Calculated properties

Q: What does r²SCAN give for ScFe3B2 (space group P6/mmm, no. 191)?
A: The cell volume per atom is 10.7 A^3/atom.

Task: estimate the r²SCAN result for Bi2WO6 (space group C2/m).
Answer: cell volume per atom 13.8 A^3/atom
Measurements on it find a volume of 14.40 Å³/atom (diffraction).

Task: estimate the r2SCAN+U result for VMoF6 (space group Fm-3m).
Answer: crystal density 3.41 g cm⁻³ and energy relative to competing phases 27 meV per atom

Task: estimate the r2SCAN+rVV10 result for Mn5As2Te2 (space group P-3m1, no. 164).
Answer: net spin moment 0.00 Bohr magnetons per atom

Q: What does r²SCAN give for Gd2CTe (space group P63/mmc)?
A: The maximum magnetic moment on an individual atom is 6.98 μB, the Js is 0.00 T, the magnitude of the spin polarization at the Fermi level is 0.0 % and the magnetic energy difference ΔE = E_other − EFM (lowest-energy other order) is -1 meV per magnetic atom.

Task: estimate the r²SCAN result for Al2TeO6 (space group P42/mnm).
Answer: ΔEf -2.38 eV per atom

Q: What does r2SCAN+rVV10 give for SrCuO2 (space group Cmcm)?
A: The maximum magnetic moment on an individual atom is 0.50 μB, the Js is 0.00 T and the magnetic energy difference ΔE = E_other − EFM (lowest-energy other order) is -87 meV per magnetic atom.

Task: estimate the r²SCAN result for Pd2PtAg (space group R-3m, no. 166).
Answer: net spin moment 0.18 Bohr magnetons per atom